In the lab, ZrMn6Ge6 (P6/mmm) shows a = 5.155, c = 8.126 Å (powder, X-ray diffraction). DFT-PBEsol predicts that the zirconium manganese germanide ZrMn6Ge6 (P6/mmm) has a unit cell dimension a of 5.047 Å, a c-axis length of 8.010 Å, a theoretical density of 8.050 g/cm^3, a ⟨dNN⟩ of 2.506 Å and a minimum nearest-neighbour distance of 2.471 Å.